Calculated properties

Formula  Space group  System  Method  Remark  Result  lab value
S  Pbam  -1% uniaxial strain along [001]  DFT (LDA)  -  density of states within about 0.2 eV of the Fermi energy 0.446 states/eV per atom; Fermi-surface average of v_F 8.239 10⁵ m/s; σ (uniaxial, tension positive) -2.404 GPa  -
Al2AsN  Pmn21  +1% uniaxial strain along [100]  DFT (LDA)  -  density of states within about 0.2 eV of the Fermi energy 0.076 states/eV per atom; strain-induced change in total energy 0.601 meV/atom; σ (uniaxial, tension positive) 1.263 GPa  -
Cu3Ir3W2  P-4m2  at 15 GPa  DFT-PBEsol  -  V/N 12.9 Å³ per atom  -
ZrP2  Pnma  +3% uniaxial strain along [010], other dimensions held  RPBE  -  density of states within about 0.4 eV of the Fermi energy 0.173 states/eV per atom  -
BaCoOS  Cmcm  +1% biaxial strain in the (100) plane  DFT-PBE  -  net magnetization 0.75 Bohr magnetons per atom  -
cubic CaO3Sn  -  at 1.5 GPa  RPBE  -  calculated electronic band gap 2.02 eV  CaO3Sn (Pnma) at ambient pressure: band gap = 4.6 eV (powder, diffuse reflectance)
ordered Hf0.25Ti0.75Si  Pm  +2% biaxial strain in the (001) plane  SevenNet-0 (machine-learned potential)  -  strain-induced change in total energy 7.892 meV/atom; half-trace of the in-plane stress tensor (compression negative) 4.034 GPa  -
SnGe  C2/m  -  DFT-PBEsol  -  formation energy per atom 0.08 eV per atom  -
Al3AsP2  Imm2  -  PW91  -  formation energy per atom -0.63 eV per atom  -
Pb6S5Se  P-3m1  -  RPBE  doubtful  m_e* 0.16 m0  -
PdSi2Ti  Pmc21  -  PET-MAD-S 1.6 (machine-learned potential)  -  bulk elastic modulus 140 GPa  -
ordered ZnSe0.5Te0.5  P3m1  -  DFT-PBE  -  hole conductivity effective mass (directional harmonic mean) 0.195 m0; G_VRH 23.44 GPa; E_Hill 60.48 GPa; elastic modulus C11 81.04 GPa; elastic modulus C12 34.88 GPa  -
CoRuSi4  P4/mmm  -  BLYP  -  calculated electronic band gap 0.00 eV  -
Pd3GaBiS2  R-3m  -  SevenNet-l3i5 (machine-learned potential)  -  minimum optical phonon frequency ω_min at the Γ point (imaginary modes negative) -53.25 cm⁻¹  -
In2S3  R-3c  -  PBE0@PBE  -  calculated electronic band gap 1.75 eV  In2S3 (β, I41/amd): band gap = 2.1 eV (indirect)
CrMo2N3  Cmc21  -  DFT-PBEsol  -  density of states within about 0.4 eV of the Fermi energy 0.625 states/eV per atom  -
ordered CdSe0.5Te0.5  P3m1  +2.25% biaxial strain in the (0001) plane  SevenNet-l3i5 (machine-learned potential)  -  V/N 34.1 Å³ per atom  -
C15 Al2La  -  -  DFT (LDA)  -  V/N 21.4 Å³ per atom  -
B2FePt  Amm2  -  PET-OMat-S (machine-learned potential)  -  bulk elastic modulus 232 GPa  -
ordered Sc0.5In0.5N  R-3m  -  DFT-PBE  -  elastic modulus C13 88.18 GPa; elastic modulus C33 339.4 GPa; elastic modulus C44 76.32 GPa  -
TiSn3S8  -  sheet  DFT-PBE  -  electron affinity χ 5.92 eV  -
Ba2O6RuTa  Fm-3m  -  DFT-PBEsol  doubtful: it includes the strain energy of another functional's geometry  formation energy per atom -2.53 eV per atom  -
I2Te2Th  -  two-dimensional (2D) nanosheet  r2SCAN+D3(BJ)  -  electron affinity χ 3.96 eV  -
cubic double perovskite Ba2NbO6Y  -  -1.5% uniaxial strain along [111]  DFT-PBEsol  -  V/N 14.8 Å³ per atom  unstrained Ba2NbO6Y (Fm-3m): volume = 14.99 Å³/atom (diffraction)